Simulation summary

According to r²SCAN, palmierite-type Ba3Nb2O8 has a bulk elastic modulus of 74 GPa. According to r²SCAN, LuTc2SiC (No. 71) has a bulk elastic modulus of 186 GPa. At the r²SCAN level, BaLaFe2O5 (P4/mmm) shows a bulk elastic modulus of 143 GPa. At the r²SCAN level, Sc6Sn2N (Fm-3m) shows a bulk elastic modulus of 87 GPa. According to GGA-PBEsol, GeMoO4 (No. 12) has a bulk elastic modulus of 251 GPa. At the r²SCAN level, CoNi3Si8 (No. 221) shows a bulk elastic modulus of 177 GPa. At the r²SCAN level, LiBaN (No. 194) shows a bulk elastic modulus of 61 GPa. According to r²SCAN, Hf5ZrTi3 (No. 193) has a bulk elastic modulus of 98 GPa. At the r²SCAN level, Lu2Zr2Cu2O (No. 139) shows a bulk elastic modulus of 112 GPa. At the r²SCAN level, Fe11Co7Al2 (No. 123) shows a bulk elastic modulus of 191 GPa. According to r²SCAN+rVV10, η-trimanganese dinitride has a bulk elastic modulus of 139 GPa. At the r²SCAN level, CrB-type tantalum monoboride shows a bulk elastic modulus of 301 GPa. When TaB (Cmcm) is measured, the bulk modulus is 302 GPa (compression measurement). According to r²SCAN, zinc(II) oxide has a bulk elastic modulus of 150 GPa. Experimentally, it has a bulk modulus of 143 GPa (hexagonal, polycrystal, 293 K). According to GGA-PBEsol, Ni3ZnAl6 (No. 164) has a bulk elastic modulus of 128 GPa. According to r²SCAN, Ge2Si2O7 (C2/c) has a bulk elastic modulus of 27 GPa. According to r²SCAN, Th4Cr2Co2Si6CSe2 (No. 139) has a bulk elastic modulus of 122 GPa.